* HfTaNb₂N₄ (P4/mmm): SevenNet-0 (machine-learned potential) volume per atom 11.5 Å³ per atom
* nickel (Fm3̄m), -0.8% uniaxial strain along [001]: EAM (force field) volume per atom 10.9 Å³ per atom; vs experiment: unstrained Ni (Fm-3m): volume = 10.94 Å³/atom (293 K, diffraction)
* ordered Zr₀.₅Ti₀.₅H (Pmmm): RPBE mean density of states in a window of roughly ±0.2 eV centred on EF 0.597 states/eV per atom, mean Fermi speed 2.781 10⁵ m/s, isotropic shear modulus μ (Hill approximation) 29.79 GPa, aggregate Young's modulus Y (VRH) 82.16 GPa
* SnSi5C6 (P3m1): LDA electron effective mass 0.45 m0
* ordered Ge₀.₁₂₅Si₀.₈₇₅ (Amm2): GFN1-xTB (tight binding) (remark: doubtful: the gap is so narrow that the bands may be inverted) mh* (harmonic average over directions) 0.286 m0
* YSc₂N₃ (I4/mmm), +2.4% biaxial strain in the (001) plane: LDA calculated band gap 0.00 eV
* L12 Cu₃Ag (Pm3̄m): r2SCAN E_f 0.09 eV per atom
* V₆Ag₃O₁₃ (C2/m): PBE+U net magnetic moment μ 0.32 μB per atom